Relaxed structures from a DFT study of Se on O's site in Sc2O3 (Ia-3)

They can include metastable forms and reference structures, such as a clean host or a free molecule. Learned potentials proposed many of the starting structures, and made any amorphous part.

A periodic cell (O47Sc32Se), relaxed in r2SCAN with forces of up to 0.53 eV/Å left:
80
Lattice="0 0 -9.8336 0 9.8336 0 9.8336 0 0" pbc="T T T"
Sc 7.324 2.095 -9.797
Sc 2.453 2.817 -9.811
Sc 4.906 4.919 -9.831
Sc 9.818 4.989 -9.783
Sc 7.355 7.035 -9.821
Sc 0 9.827 -9.828
O 3.543 1.284 -8.924
O 6.285 3.624 -8.87
O 1.393 6.222 -8.902
O 8.448 8.538 -8.922
O 8.887 1.396 -8.559
O 0.906 3.539 -8.552
O 3.996 8.405 -8.58
O 6.194 0.918 -8.466
O 5.858 6.282 -8.535
O 1.296 8.864 -8.461
O 3.625 3.966 -8.433
O 8.534 5.867 -8.405
Sc 4.944 2.457 -7.755
Sc 0.004 7.353 -7.748
Sc 2.116 4.945 -7.395
Sc 2.848 9.792 -7.428
Sc 7.687 9.811 -7.414
Sc 7.037 4.891 -7.35
Sc 0.015 2.429 -7.029
Sc 4.918 7.35 -7.035
O 1.343 0.914 -6.446
O 4.097 1.31 -6.286
O 8.567 3.942 -6.259
O 3.641 5.841 -6.312
O 8.827 8.348 -6.275
O 6.197 8.857 -6.328
O 5.869 3.497 -6.186
O 0.934 6.316 -6.195
O 8.406 1.215 -5.936
O 1.469 3.663 -5.948
O 6.319 6.182 -5.86
O 3.527 8.519 -5.872
Sc 2.688 2.208 -5.14
Sc 0.015 9.643 -5.122
Sc 7.411 2.779 -4.874
Sc 0.025 4.872 -4.874
Sc 4.95 4.92 -4.907
Sc 2.475 6.996 -4.925
Sc 7.36 7.694 -4.92
Sc 4.941 9.788 -4.917
O 6.33 1.269 -3.969
O 3.57 3.639 -4.008
O 8.462 6.217 -3.991
O 1.415 8.524 -3.995
Se 0.757 1.693 -3.774
O 3.661 0.934 -3.582
O 3.982 6.299 -3.622
O 5.872 8.416 -3.627
O 8.562 8.88 -3.586
O 8.787 3.639 -3.493
O 6.186 3.975 -3.512
O 1.298 5.842 -3.517
Sc 4.922 2.444 -2.81
Sc 0.003 7.379 -2.82
Sc 2.804 4.891 -2.46
Sc 7.686 4.979 -2.451
Sc 2.142 9.813 -2.459
Sc 7.065 9.829 -2.472
Sc 4.915 7.368 -2.112
Sc 9.712 2.611 -1.759
O 6.167 5.878 -1.373
O 3.637 8.889 -1.411
O 8.498 0.957 -1.33
O 5.842 1.383 -1.296
O 3.964 3.513 -1.293
O 1.279 4.064 -1.305
O 8.875 6.361 -1.28
O 0.955 8.453 -1.309
O 6.317 8.546 -0.952
O 1.373 1.305 -0.885
O 3.511 6.194 -0.948
O 8.329 3.735 -0.807
Sc 2.461 7.718 -0.021
Sc 4.918 9.823 -0.029

A periodic cell (O47Sc32Se, charge +2), relaxed in r2SCAN with forces of up to 0.20 eV/Å left:
80
Lattice="0 0 -9.8336 0 9.8336 0 9.8336 0 0" pbc="T T T"
Sc 7.308 2.085 -9.796
Sc 2.513 2.829 -9.795
Sc 4.927 4.922 -9.824
Sc 0.013 5.008 -9.773
Sc 7.365 7.04 -9.809
Sc 2.477 7.71 -9.82
Sc 9.824 9.772 -9.79
O 3.55 1.289 -8.904
O 6.305 3.624 -8.873
O 1.406 6.232 -8.881
O 8.439 8.534 -8.889
O 8.898 1.396 -8.562
O 0.931 3.532 -8.567
O 3.992 8.424 -8.561
O 6.202 0.916 -8.457
O 5.867 6.294 -8.54
O 3.647 3.982 -8.429
O 8.552 5.867 -8.399
O 1.293 8.878 -8.421
Sc 4.952 2.457 -7.76
Sc 0.003 7.366 -7.734
Sc 7.049 4.904 -7.363
Sc 2.157 4.97 -7.402
Sc 2.833 9.812 -7.398
Sc 7.675 9.802 -7.396
Sc 0.019 2.445 -7.05
Sc 4.926 7.366 -7.035
O 1.351 0.947 -6.334
O 4.096 1.341 -6.269
O 3.655 5.863 -6.28
O 6.188 8.873 -6.284
O 5.849 3.513 -6.195
O 8.562 3.939 -6.245
O 0.96 6.36 -6.189
O 8.828 8.349 -6.241
O 1.465 3.706 -5.958
O 8.412 1.216 -5.921
O 6.338 6.194 -5.867
O 3.52 8.536 -5.867
Sc 2.714 2.288 -5.164
Sc 9.805 9.651 -5.099
Sc 7.316 2.726 -4.976
Sc 0.055 4.987 -4.976
Sc 4.984 4.963 -4.89
Sc 2.5 7.046 -4.896
Sc 7.346 7.686 -4.894
Sc 4.891 9.786 -4.9
O 6.261 1.258 -3.977
O 3.617 3.679 -3.999
O 8.455 6.124 -3.956
O 1.4 8.638 -3.959
Se 0.557 2.009 -3.817
O 3.473 1.015 -3.596
O 9.067 3.285 -3.588
O 3.997 6.321 -3.61
O 5.855 8.429 -3.613
O 8.553 8.863 -3.567
O 6.32 3.932 -3.525
O 1.301 5.878 -3.528
Sc 4.919 2.457 -2.806
Sc 0.004 7.381 -2.794
Sc 2.811 4.919 -2.45
Sc 7.047 9.826 -2.461
Sc 7.697 4.963 -2.383
Sc 2.162 9.793 -2.369
Sc 4.929 7.37 -2.098
Sc 9.79 2.523 -1.555
O 6.209 5.856 -1.395
O 3.639 8.898 -1.408
O 8.513 0.92 -1.314
O 5.835 1.377 -1.299
O 3.991 3.533 -1.295
O 1.305 4.055 -1.3
O 8.887 6.354 -1.267
O 0.963 8.425 -1.275
O 1.421 1.262 -0.87
O 3.538 6.204 -0.933
O 6.315 8.541 -0.94
O 8.357 3.718 -0.832
Sc 4.926 9.823 -0.004

A periodic cell (O47Sc32Se, charge -2), relaxed in r2SCAN with forces of up to 0.28 eV/Å left:
80
Lattice="0 0 -9.8336 0 9.8336 0 9.8336 0 0" pbc="T T T"
Sc 7.295 2.104 -9.768
Sc 0.017 4.984 -9.769
Sc 0.009 9.825 -9.812
O 3.532 1.314 -8.928
O 6.269 3.641 -8.872
O 1.41 6.212 -8.904
O 8.46 8.536 -8.914
O 8.883 1.395 -8.556
O 3.61 4.095 -8.626
O 5.882 6.31 -8.566
O 4.004 8.42 -8.581
O 6.198 0.905 -8.461
O 0.917 3.514 -8.546
O 1.309 8.86 -8.458
O 8.552 5.873 -8.412
Sc 4.78 2.599 -7.666
Sc 0.045 7.331 -7.734
Sc 7.051 4.894 -7.362
Sc 2.872 9.804 -7.419
Sc 7.686 9.82 -7.41
Sc 2.21 4.791 -7.297
Sc 0.007 2.44 -7.017
Sc 4.936 7.36 -7.043
O 1.354 0.921 -6.463
O 4.186 1.19 -6.301
O 8.562 3.966 -6.275
O 3.641 5.938 -6.346
O 8.853 8.354 -6.268
O 6.222 8.844 -6.318
O 5.986 3.474 -6.202
O 0.945 6.314 -6.184
O 8.425 1.221 -5.924
O 1.306 3.667 -5.869
O 6.319 6.172 -5.889
O 3.53 8.524 -5.861
Sc 2.777 2.302 -5.298
Sc 0.028 9.672 -5.105
Sc 4.84 4.796 -5.05
Sc 7.42 2.784 -4.872
Sc 0.002 4.896 -4.879
Sc 2.48 7.011 -4.931
Sc 7.36 7.679 -4.934
Sc 4.944 9.78 -4.905
O 6.361 1.256 -3.964
O 8.44 6.231 -3.968
O 1.42 8.533 -3.986
O 3.544 3.626 -3.937
Se 0.85 1.716 -3.768
O 3.7 0.907 -3.567
O 3.966 6.294 -3.647
O 5.9 8.398 -3.625
O 8.57 8.889 -3.58
O 8.793 3.641 -3.504
O 6.182 3.959 -3.53
O 1.284 5.861 -3.505
Sc 4.924 2.442 -2.825
Sc 0.005 7.383 -2.815
Sc 2.807 4.897 -2.477
Sc 7.674 4.966 -2.466
Sc 2.161 9.821 -2.462
Sc 7.068 9.83 -2.468
Sc 4.908 7.368 -2.143
Sc 9.706 2.586 -1.777
O 6.189 5.914 -1.416
O 3.646 8.893 -1.4
O 8.496 0.946 -1.313
O 5.849 1.391 -1.292
O 3.986 3.512 -1.324
O 1.277 4.058 -1.313
O 8.891 6.353 -1.279
O 0.961 8.451 -1.302
O 3.525 6.212 -0.979
O 1.365 1.301 -0.877
O 6.321 8.557 -0.95
O 8.332 3.73 -0.812
Sc 4.927 0.019 -0.007
Sc 2.463 2.838 -0.005
Sc 4.937 4.925 -0.049
Sc 7.373 7.045 -0.001
Sc 2.469 7.701 -0.009

A periodic cell (O47Sc32Se, charge +1, atomic moments summing to 0.8 μB), relaxed in r2SCAN:
80
Lattice="0 0 -9.8336 0 9.8336 0 9.8336 0 0" pbc="T T T"
Sc 7.31 2.081 -9.799
Sc 2.485 2.826 -9.807
Sc 0.002 4.996 -9.779
Sc 7.359 7.026 -9.83
Sc 9.822 9.794 -9.811
O 3.541 1.284 -8.924
O 6.294 3.62 -8.878
O 1.402 6.225 -8.893
O 8.44 8.528 -8.914
O 8.891 1.393 -8.561
O 0.917 3.528 -8.559
O 3.992 8.41 -8.581
O 6.194 0.911 -8.465
O 5.858 6.286 -8.547
O 3.634 3.976 -8.435
O 8.54 5.863 -8.41
O 1.292 8.87 -8.446
Sc 4.944 2.457 -7.765
Sc 0.003 7.353 -7.745
Sc 2.133 4.949 -7.398
Sc 7.037 4.896 -7.362
Sc 2.841 9.799 -7.421
Sc 7.679 9.803 -7.412
Sc 0.017 2.432 -7.039
Sc 4.919 7.356 -7.041
O 1.345 0.92 -6.398
O 4.1 1.321 -6.288
O 8.565 3.943 -6.265
O 3.644 5.851 -6.302
O 8.822 8.342 -6.269
O 6.19 8.865 -6.314
O 5.863 3.5 -6.196
O 0.94 6.328 -6.193
O 8.407 1.213 -5.93
O 1.465 3.673 -5.948
O 6.323 6.186 -5.869
O 3.52 8.524 -5.874
Sc 2.709 2.242 -5.165
Sc 9.819 9.634 -5.127
Sc 7.372 2.758 -4.923
Sc 0.036 4.919 -4.92
Sc 4.963 4.935 -4.904
Sc 2.484 7.018 -4.916
Sc 7.348 7.689 -4.913
Sc 4.915 9.783 -4.917
O 6.293 1.263 -3.981
O 3.582 3.656 -4.01
O 8.451 6.174 -3.982
O 1.404 8.588 -3.985
Se 0.645 1.848 -3.806
O 3.564 0.968 -3.596
O 3.988 6.308 -3.623
O 5.858 8.42 -3.625
O 8.553 8.875 -3.583
O 8.887 3.511 -3.526
O 6.238 3.958 -3.522
O 1.297 5.863 -3.522
Sc 4.916 2.451 -2.82
Sc 9.831 7.378 -2.814
Sc 2.807 4.907 -2.457
Sc 7.047 9.827 -2.472
Sc 7.706 4.942 -2.432
Sc 2.147 9.802 -2.413
Sc 4.922 7.36 -2.11
Sc 9.743 2.564 -1.655
O 6.196 5.852 -1.397
O 3.63 8.896 -1.42
O 8.497 0.929 -1.32
O 5.832 1.38 -1.306
O 3.976 3.519 -1.302
O 1.294 4.057 -1.302
O 8.884 6.345 -1.283
O 0.95 8.44 -1.298
O 6.311 8.537 -0.95
O 1.39 1.286 -0.895
O 3.525 6.2 -0.941
O 8.341 3.723 -0.805
Sc 4.917 4.916 -0.005
Sc 2.464 7.715 -0.012
Sc 4.918 9.822 -0.025

A periodic cell (O47Sc32Se, charge +3, atomic moments summing to 0.7 μB), relaxed in r2SCAN with forces of up to 0.11 eV/Å left:
80
Lattice="0 0 -9.8336 0 9.8336 0 9.8336 0 0" pbc="T T T"
Sc 4.951 0.014 -9.825
Sc 9.819 0.01 -9.784
Sc 7.366 2.112 -9.776
Sc 0.001 4.898 -9.821
Sc 4.923 4.931 -9.813
Sc 2.486 7.693 -9.764
O 3.549 1.331 -8.964
O 6.316 3.653 -8.879
O 1.373 6.203 -8.88
O 8.437 8.543 -8.903
O 8.909 1.396 -8.5
O 0.953 3.528 -8.536
O 8.511 5.808 -8.468
O 5.842 6.335 -8.52
O 3.993 8.473 -8.533
O 6.206 0.946 -8.431
O 3.62 3.997 -8.431
O 1.253 8.91 -8.185
Sc 9.745 7.277 -7.815
Sc 4.962 2.516 -7.75
Sc 2.932 0.091 -7.484
Sc 7.02 4.93 -7.356
Sc 2.139 4.956 -7.382
Sc 7.692 9.822 -7.377
Sc 0.005 2.518 -7.019
Sc 4.909 7.373 -7.025
O 1.393 1.05 -6.288
O 8.55 4.026 -6.272
O 3.667 5.851 -6.278
O 6.14 8.908 -6.277
O 4.062 1.419 -6.244
O 5.864 3.55 -6.186
O 0.971 6.525 -6.152
O 8.838 8.386 -6.236
O 8.363 1.369 -5.93
O 1.405 3.72 -5.854
O 3.314 8.593 -5.857
O 6.335 6.236 -5.834
Sc 0.866 9.018 -5.722
Sc 2.646 2.247 -5.087
Sc 7.344 2.84 -4.883
Sc 4.987 4.934 -4.881
Sc 9.828 4.981 -4.912
Sc 7.343 7.721 -4.908
Sc 4.867 9.818 -4.888
Sc 2.59 6.896 -4.822
Se 9.243 0.594 -4.075
O 6.181 1.304 -3.973
O 3.561 3.678 -3.979
O 8.464 6.266 -3.927
O 1.491 8.451 -3.871
O 3.41 1.019 -3.582
O 8.973 3.554 -3.621
O 4.056 6.281 -3.562
O 5.859 8.472 -3.603
O 6.232 3.974 -3.484
O 1.322 5.822 -3.495
O 8.584 8.882 -3.332
Sc 4.878 2.49 -2.792
Sc 0.079 7.293 -2.71
Sc 6.938 0.064 -2.389
Sc 2.823 4.907 -2.407
Sc 7.728 4.955 -2.438
Sc 2.178 9.732 -2.365
Sc 4.951 7.368 -2.07
Sc 9.712 2.519 -2.012
O 1.266 3.975 -1.384
O 6.216 5.863 -1.37
O 3.653 8.892 -1.37
O 8.499 0.927 -1.278
O 5.827 1.422 -1.271
O 3.968 3.546 -1.27
O 8.908 6.298 -1.253
O 0.976 8.416 -1.172
O 1.36 1.297 -1.08
O 8.421 3.627 -0.924
O 3.524 6.223 -0.9
O 6.307 8.562 -0.921
Sc 2.448 2.823 -0.022
Sc 7.359 7.027 0

A periodic cell (O47Sc32Se, charge +5, atomic moments summing to 0.8 μB), relaxed in r2SCAN with forces of up to 0.20 eV/Å left:
80
Lattice="0 0 -9.8336 0 9.8336 0 9.8336 0 0" pbc="T T T"
Sc -0.001 0.022 -9.795
Sc 4.958 0.007 -9.817
Sc 7.36 2.115 -9.768
Sc 0.004 4.91 -9.821
Sc 4.919 4.926 -9.81
Sc 7.342 7.012 -9.831
Sc 2.489 7.685 -9.768
O 3.555 1.335 -8.974
O 6.314 3.638 -8.879
O 1.366 6.206 -8.876
O 8.434 8.543 -8.916
O 0.95 3.518 -8.529
O 8.501 5.787 -8.463
O 5.838 6.322 -8.517
O 3.991 8.483 -8.526
O 6.211 0.937 -8.421
O 8.884 1.368 -8.421
O 3.618 3.998 -8.424
O 1.266 8.911 -8.169
Sc 4.958 2.517 -7.753
Sc 9.714 7.247 -7.847
Sc 2.961 0.112 -7.503
Sc 7.011 4.904 -7.363
Sc 2.15 4.965 -7.381
Sc 7.687 9.763 -7.417
Sc 0.047 2.542 -7.031
Sc 4.9 7.357 -7.037
O 8.539 3.938 -6.265
O 3.651 5.858 -6.251
O 6.135 8.899 -6.287
O 1.334 1.015 -6.189
O 4.052 1.41 -6.248
O 5.843 3.543 -6.176
O 0.974 6.547 -6.157
O 8.876 8.414 -6.248
O 3.289 8.582 -5.854
Sc 1.01 8.845 -5.902
O 1.406 3.729 -5.849
O 6.328 6.216 -5.85
O 8.427 1.205 -5.596
Sc 2.668 2.26 -5.077
Sc 7.315 7.71 -4.954
Sc 4.97 4.943 -4.877
Sc 9.824 4.977 -4.906
Sc 4.877 9.823 -4.878
Sc 7.278 2.893 -4.85
Sc 2.602 6.895 -4.793
Se 9.356 0.577 -4.284
O 6.216 1.315 -3.958
O 3.556 3.687 -3.961
O 8.462 6.294 -3.924
O 1.375 8.566 -3.902
O 3.428 1.022 -3.578
O 8.973 3.501 -3.618
O 4.048 6.286 -3.552
O 5.862 8.465 -3.605
O 8.493 9.092 -3.589
O 6.23 3.992 -3.479
O 1.302 5.869 -3.478
Sc 4.871 2.495 -2.774
Sc 0.057 7.316 -2.724
Sc 6.897 0.068 -2.362
Sc 2.819 4.921 -2.389
Sc 7.723 4.968 -2.418
Sc 2.217 9.738 -2.34
Sc 4.958 7.361 -2.064
Sc 9.734 2.566 -1.976
O 1.269 3.997 -1.37
O 6.219 5.857 -1.365
O 3.666 8.88 -1.361
O 8.524 0.932 -1.341
O 5.83 1.426 -1.256
O 3.964 3.551 -1.269
O 8.907 6.317 -1.256
O 0.968 8.432 -1.178
O 1.368 1.304 -1.097
O 8.426 3.635 -0.907
O 3.529 6.223 -0.89
O 6.316 8.557 -0.916
Sc 2.462 2.833 -0.022

A periodic cell (O47Sc32Se, charge +6), relaxed in r2SCAN with forces of up to 0.22 eV/Å left:
80
Lattice="0 0 -9.8336 0 9.8336 0 9.8336 0 0" pbc="T T T"
Sc 0.019 0.068 -9.814
Sc 7.356 2.123 -9.788
Sc 4.937 4.912 -9.831
O 3.547 1.297 -9
O 8.469 8.561 -8.966
O 6.3 3.626 -8.886
O 1.387 6.243 -8.867
O 4.012 8.429 -8.577
O 0.936 3.534 -8.548
O 3.609 3.992 -8.452
O 8.506 5.802 -8.483
O 5.843 6.324 -8.541
O 6.195 0.938 -8.438
O 8.873 1.398 -8.441
O 1.216 9.077 -7.957
Sc 9.707 7.272 -7.89
Sc 4.914 2.5 -7.766
Sc 3.043 9.82 -7.542
Sc 7.679 9.76 -7.458
Sc 6.988 4.931 -7.404
Sc 2.161 4.952 -7.397
Sc 9.767 2.651 -7.078
Sc 4.916 7.339 -7.041
O 3.883 1.413 -6.258
O 8.519 4.011 -6.295
O 3.658 5.84 -6.267
O 8.841 8.38 -6.315
O 6.124 8.916 -6.315
O 5.814 3.539 -6.205
O 0.98 6.552 -6.144
O 1.381 3.644 -5.893
O 6.333 6.22 -5.863
O 3.307 8.572 -5.858
Sc 0.94 8.677 -5.812
O 8.373 1.286 -5.7
O 0.912 0.899 -5.268
Sc 2.648 2.284 -4.969
Sc 7.341 7.72 -4.992
Sc 4.894 0.002 -4.887
Sc 7.235 2.96 -4.885
Sc 4.975 4.945 -4.899
Sc 0.003 4.999 -4.911
Sc 2.654 6.866 -4.761
Se 9.276 0.921 -4.295
O 6.274 1.331 -3.988
O 3.567 3.682 -3.963
O 8.51 6.349 -3.932
O 1.504 8.445 -3.857
O 8.704 9.214 -3.813
O 8.964 3.551 -3.644
O 4.1 6.269 -3.558
O 5.938 8.485 -3.628
O 3.507 1.019 -3.544
O 6.231 4.021 -3.491
O 1.33 5.804 -3.495
Sc 4.914 2.489 -2.772
Sc 0.134 7.303 -2.721
Sc 6.969 0.067 -2.392
Sc 2.849 4.899 -2.39
Sc 7.74 4.995 -2.439
Sc 2.248 9.717 -2.361
Sc 5.005 7.365 -2.098
Sc 9.737 2.608 -1.979
O 8.553 0.939 -1.362
O 1.286 4.007 -1.372
O 6.24 5.861 -1.375
O 3.701 8.857 -1.392
O 5.873 1.406 -1.293
O 3.984 3.526 -1.275
O 8.93 6.331 -1.268
O 1.374 1.321 -1.15
O 0.995 8.442 -1.14
O 6.354 8.567 -0.955
O 8.425 3.659 -0.913
O 3.557 6.205 -0.928
Sc 4.979 0.01 -0.032
Sc 2.471 2.816 -0.036
Sc 0.017 4.932 -0.006
Sc 7.355 7.023 -0.023
Sc 2.547 7.637 -0.006

A periodic cell (O47Sc32Se, charge +4), relaxed in r2SCAN with forces of up to 0.25 eV/Å left:
80
Lattice="0 0 -9.8336 0 9.8336 0 9.8336 0 0" pbc="T T T"
Sc 4.95 4.976 -9.832
Sc 2.557 7.671 -9.796
Sc 0.091 9.586 -9.815
O 3.605 1.277 -8.888
O 8.958 1.44 -8.879
O 6.291 3.648 -8.885
O 8.461 8.534 -8.91
O 1.453 6.232 -8.825
O 0.925 3.447 -8.652
O 5.878 6.333 -8.557
O 6.24 0.974 -8.482
O 4.001 8.458 -8.542
O 3.655 3.981 -8.44
O 8.583 5.886 -8.443
O 1.289 8.882 -8.4
Sc 4.95 2.468 -7.723
Sc 0.004 7.343 -7.676
Sc 2.145 4.911 -7.369
Sc 7.053 4.94 -7.386
Sc 2.817 9.827 -7.382
Sc 7.652 9.776 -7.437
Sc 9.827 2.452 -7.074
Sc 4.902 7.353 -7.037
O 8.545 3.939 -6.326
O 3.611 5.851 -6.298
O 6.181 8.883 -6.332
O 1.288 0.959 -6.187
O 4.017 1.386 -6.24
O 5.827 3.551 -6.234
O 0.934 6.298 -6.183
O 8.829 8.371 -6.229
O 8.407 1.241 -6.031
O 1.37 3.608 -5.908
O 6.301 6.192 -5.885
O 3.493 8.542 -5.883
Sc 2.623 2.18 -5.069
Sc 7.26 2.736 -5.06
Sc 9.752 9.69 -5.065
Sc 0.02 4.948 -4.98
Sc 4.934 4.946 -4.909
Sc 2.468 7.038 -4.911
Sc 7.332 7.658 -4.928
Sc 4.876 9.78 -4.947
O 6.24 1.251 -4.048
O 3.544 3.652 -4.001
O 8.435 6.117 -3.994
O 1.362 8.637 -3.967
O 8.85 3.315 -3.699
O 5.825 8.427 -3.66
O 3.457 0.99 -3.575
O 6.251 3.936 -3.564
O 3.969 6.322 -3.631
O 8.514 8.85 -3.567
O 1.28 5.846 -3.54
Se 9.7 1.9 -3.117
Sc 4.92 2.465 -2.862
Sc 9.826 7.356 -2.858
Sc 6.968 9.784 -2.569
Sc 2.799 4.914 -2.463
Sc 7.698 4.915 -2.441
Sc 2.238 9.702 -2.373
Sc 4.951 7.33 -2.132
O 8.678 1.179 -1.81
O 6.226 5.848 -1.411
O 3.702 8.851 -1.393
O 5.881 1.361 -1.348
O 4.097 3.549 -1.318
O 8.872 6.383 -1.32
O 1.016 8.313 -1.281
O 1.392 4.046 -1.24
O 6.368 8.558 -0.985
O 1.533 1.127 -0.869
O 3.553 6.197 -0.943
O 8.39 3.762 -0.845
Sc 0.12 2.544 -0.588
Sc 7.195 2.199 -0.04
Sc 2.735 2.826 -0.017
Sc 0.069 5.196 -0.043
Sc 7.365 7.04 -0.011
Sc 4.968 9.798 0.001

A periodic cell (O47Sc32Se, charge +4), relaxed in r2SCAN with forces of up to 0.17 eV/Å left:
80
Lattice="0 0 -9.8336 0 9.8336 0 9.8336 0 0" pbc="T T T"
Sc 4.965 0.006 -9.816
Sc 9.828 0.021 -9.787
Sc 7.364 2.111 -9.769
Sc 0.002 4.901 -9.831
Sc 4.916 4.929 -9.81
Sc 7.349 7.017 -9.83
Sc 2.482 7.688 -9.762
O 3.557 1.332 -8.977
O 6.314 3.645 -8.878
O 1.369 6.198 -8.878
O 8.431 8.546 -8.911
O 0.948 3.52 -8.529
O 8.507 5.792 -8.467
O 5.838 6.326 -8.516
O 3.993 8.473 -8.531
O 6.212 0.939 -8.418
O 8.884 1.375 -8.42
O 3.614 3.996 -8.424
O 1.26 8.906 -8.175
Sc 4.961 2.516 -7.754
Sc 9.728 7.262 -7.834
Sc 2.953 0.107 -7.496
Sc 7.017 4.914 -7.36
Sc 2.144 4.966 -7.377
Sc 7.695 9.775 -7.393
Sc 0.047 2.531 -7.024
Sc 4.898 7.364 -7.029
O 1.401 1.05 -6.286
O 8.54 3.95 -6.27
O 3.656 5.856 -6.26
O 8.853 8.386 -6.261
O 6.133 8.904 -6.283
O 4.076 1.41 -6.248
O 5.852 3.545 -6.178
O 0.972 6.55 -6.151
O 3.296 8.591 -5.853
O 1.403 3.734 -5.843
O 6.328 6.221 -5.844
Sc 0.957 8.927 -5.821
O 8.412 1.229 -5.629
Sc 2.671 2.257 -5.096
Sc 7.301 2.882 -4.85
Sc 4.973 4.942 -4.877
Sc 9.816 4.987 -4.907
Sc 7.325 7.722 -4.943
Sc 4.871 9.819 -4.879
Sc 2.591 6.898 -4.794
Se 9.376 0.568 -4.282
O 6.206 1.312 -3.955
O 3.557 3.683 -3.967
O 8.458 6.301 -3.924
O 1.465 8.496 -3.865
O 3.416 1.025 -3.584
O 8.948 3.568 -3.612
O 4.047 6.279 -3.552
O 5.849 8.466 -3.604
O 6.223 3.989 -3.476
O 1.296 5.848 -3.482
O 8.504 9.045 -3.541
Sc 4.873 2.494 -2.777
Sc 0.058 7.33 -2.733
Sc 6.92 0.064 -2.378
Sc 2.809 4.913 -2.397
Sc 7.728 4.97 -2.428
Sc 2.212 9.728 -2.342
Sc 4.952 7.362 -2.066
Sc 9.708 2.532 -2.022
O 1.259 3.973 -1.384
O 6.214 5.861 -1.361
O 3.665 8.882 -1.355
O 8.509 0.927 -1.302
O 5.83 1.425 -1.256
O 3.958 3.549 -1.268
O 8.909 6.315 -1.259
O 0.963 8.431 -1.17
O 1.357 1.3 -1.099
O 8.424 3.625 -0.919
O 3.52 6.22 -0.893
O 6.317 8.556 -0.922
Sc 2.448 2.824 -0.024

A periodic cell (O47Sc32Se, charge +3, atomic moments summing to 0.7 μB), relaxed in r2SCAN with forces of up to 0.14 eV/Å left:
80
Lattice="0 0 -9.8336 0 9.8336 0 9.8336 0 0" pbc="T T T"
Sc 4.959 0.016 -9.828
Sc 9.821 0.013 -9.787
Sc 7.367 2.112 -9.775
Sc 0.003 4.894 -9.824
Sc 4.925 4.932 -9.816
Sc 2.489 7.693 -9.762
O 3.552 1.331 -8.967
O 6.318 3.655 -8.879
O 1.375 6.2 -8.88
O 8.434 8.547 -8.902
O 8.903 1.391 -8.481
O 0.958 3.525 -8.539
O 8.514 5.807 -8.471
O 5.844 6.337 -8.52
O 3.998 8.476 -8.532
O 6.21 0.946 -8.425
O 3.622 3.999 -8.434
O 1.255 8.908 -8.188
Sc 4.961 2.517 -7.752
Sc 9.745 7.277 -7.818
Sc 2.932 0.093 -7.484
Sc 7.022 4.935 -7.357
Sc 2.146 4.958 -7.385
Sc 7.7 9.815 -7.376
Sc 0.022 2.523 -7.019
Sc 4.916 7.379 -7.024
O 1.393 1.042 -6.288
O 8.551 4.018 -6.278
O 3.668 5.857 -6.278
O 6.145 8.914 -6.272
O 4.058 1.425 -6.245
O 5.864 3.553 -6.189
O 0.972 6.537 -6.151
O 8.834 8.378 -6.241
O 8.415 1.364 -5.871
O 1.409 3.724 -5.86
O 3.314 8.597 -5.855
O 6.334 6.239 -5.831
Sc 0.865 9.006 -5.716
Sc 2.639 2.243 -5.084
Sc 7.334 2.861 -4.878
Sc 4.983 4.937 -4.883
Sc 9.828 4.985 -4.911
Sc 7.348 7.722 -4.89
Sc 4.865 9.823 -4.888
Sc 2.589 6.901 -4.819
Se 9.16 0.585 -4.145
O 6.176 1.316 -3.984
O 3.559 3.678 -3.979
O 8.462 6.246 -3.933
O 1.491 8.461 -3.867
O 3.408 1.02 -3.579
O 8.967 3.559 -3.621
O 4.056 6.281 -3.563
O 5.842 8.478 -3.605
O 6.229 3.979 -3.484
O 1.324 5.82 -3.501
O 8.563 8.821 -3.286
Sc 4.876 2.487 -2.793
Sc 0.077 7.299 -2.706
Sc 6.947 0.064 -2.4
Sc 2.821 4.91 -2.409
Sc 7.729 4.954 -2.438
Sc 2.182 9.727 -2.361
Sc 4.949 7.372 -2.07
Sc 9.708 2.516 -2.026
O 1.264 3.972 -1.39
O 6.216 5.866 -1.371
O 3.655 8.893 -1.364
O 8.505 0.932 -1.278
O 5.833 1.425 -1.272
O 3.968 3.548 -1.272
O 8.909 6.292 -1.253
O 0.978 8.416 -1.164
O 1.359 1.297 -1.09
O 8.425 3.623 -0.925
O 3.524 6.223 -0.9
O 6.31 8.562 -0.923
Sc 2.449 2.822 -0.027
Sc 7.36 7.028 -0.003
